Simulation summary

## triclinic C4H4Cl2 (P-1)
rVV10 results
theoretical bandgap energy: 2.39 eV

## hexagonal LaZnPb (P63mc)
LDA results
DOS near E_F (about ±0.2 eV): 0.715 states/eV per atom

## tetragonal RhGa2 (P4/mmm)
r²SCAN results
E_f: -0.49 eV atom⁻¹

## rutile WO2 (P42/mnm), at 3 GPa
GGA-PBEsol results
V/N: 10.8 Å³/atom
experimental value: WO2 (P21/c) at ambient pressure: volume = 11.09 Å³/atom (diffraction)

## Al6P2AsSb3 (P3m1)
GGA-PBEsol results
modulus of rigidity (Hill average): 32.94 GPa
Hill-averaged Young's modulus: 84.38 GPa
C11: 111.7 GPa
C12: 43.07 GPa
C13: 33.45 GPa

## tetragonal Mn5AlSi4 (P4/mmm)
r²SCAN results
E_f: -0.21 eV atom⁻¹

## Hg2TeS (P4/mmm)
HSEsol results
theoretical bandgap energy: 0.00 eV

## tetragonal TiAu4 (I4/m)
LDA results
DOS near E_F (about ±0.2 eV): 0.721 states/eV per atom